Computed values

UMg2Au2 (I4/mmm)
functional: DFT (PBE)
calculated band gap: 0.00 eV

tetragonal BaTiO3
functional: DFT (r2SCAN)
calculated density: 5.96 g/cm3
E_hull (compound itself excluded from the hull): -38 meV per atom
E_coh: 6.44 eV per atom
experimental value: density 6.08 g/cm³ (tetragonal, 293 K)

AgVCl3 (R-3)
functional: r2SCAN+U
remark: the magnetic order is undecided
magnetic moment: 0.60 μ_B/atom

(P3N3Br2Cl4)(Br2) (Cm)
functional: r2SCAN+D4
atomic volume: 26.2 A^3/atom

CoMn(SeO3)2 (P2_1/c)
functional: a study of an altermagnet's splitting in HSE06 (with r2SCAN+U's k-mesh correction)
remark: from a coarse k-mesh
HSE06 mean altermagnetic band splitting: 0.035 eV

LiMnO2 (Cm)
functional: r2SCAN+U+rVV10
maximum local magnetic moment: 3.27 Bohr magnetons
saturation magnetic polarisation Js: 0.00 T
min(E_non-FM) − EFM: -48.4 meV per magnetic atom
experimental value: LiMnO2 (Pmmn): ordered moment 3.69 μB (for Mn, at 11 K, by neutron diffraction, on a powder)

BaBe2Al2HfO8 (P-3)
functional: hybrid DFT (HSE06)
magnetic moment: 0.00 μ_B/atom

ZrFe4P2 (P4_2/mnm), double counting: fixed, kelvin: 600
functional: PBEsol+DMFT at 600 K with a fixed double counting
spectral weight on magnetic ions normalised to the total at the poorer edge of the DMFT energy gap, assigned 0 if there is no gap or a broad band sets it: 0.0 %

InSe (I-42d)
functional: hybrid DFT (HSE06)
calculated band gap: 1.67 eV
experimental value: InSe (phase not stated): band gap 1.2 eV (approximate)

SrCaMnTiO6 (Pma2)
functional: r2SCAN+U
magnetic moment: 0.00 μ_B/atom

brookite TiO2 (Pbca)
functional: DFT (r2SCAN)
atomic volume: 10.7 A^3/atom
experimental value: volume 10.72 Å³/atom (diffraction)

SrBiO2I (P2_1/m)
functional: r2SCAN+rVV10
magnetic moment: 0.00 μ_B/atom

Rb2SrOs2O7 (I4/mmm)
functional: DFT (r2SCAN)
maximum local magnetic moment: 1.03 Bohr magnetons
saturation magnetic polarisation Js: 0.00 T
min(E_non-FM) − EFM: -208 meV per magnetic atom

Ni2In-type BaF2
functional: DFT (r2SCAN)
ion-clamped dielectric constant (r²SCAN): 2.59
experimental value: BaF2 (Fm-3m): electronic permittivity 2.18

Rb3BP2 (C2/c)
functional: hybrid DFT (HSE06)
calculated min. direct gap: 2.56 eV

Cd2B2O5 (P-1)
functional: DFT (r2SCAN)
magnetic moment: 0.00 μ_B/atom

BaPbWO5 (C2/m)
functional: hybrid DFT (HSE06)
calculated band gap: 3.80 eV

ordered Sn0.5Ge0.5S (Cm)
functional: the Wannier-Mott model (on r2SCAN's masses and permittivity)
Wannier–Mott exciton Rydberg energy Ry*: 0.026 eV
effective Bohr radius of the Mott-Wannier exciton: 25.2 Å

Mg2Al2Se5 (P-3m1)
functional: the RPA on the volume (on PBEsol's orbitals)
V_RPA: 23.37 A^3/atom

AuIn2SnP3 (P3m1)
functional: r2SCAN+rVV10
rigidity modulus: 22 GPa
Young's modulus E: 58 GPa

ordered Na0.75Li0.25Br (Cmc2_1)
functional: DFT (PBE)
calculated band gap: 3.84 eV

GdRu2AlC (Cmcm)
functional: DFT (r2SCAN)
atomic volume: 15.8 A^3/atom

K2Fe6O9 (P-1)
functional: r2SCAN+U
atomic volume: 13.5 A^3/atom

NiCr2O4 (Imma)
functional: PBEsol+DMFT at 600 K
spectral weight on magnetic ions normalised to the total at the poorer edge of the DMFT energy gap, assigned 0 if there is no gap or a broad band sets it: 68 %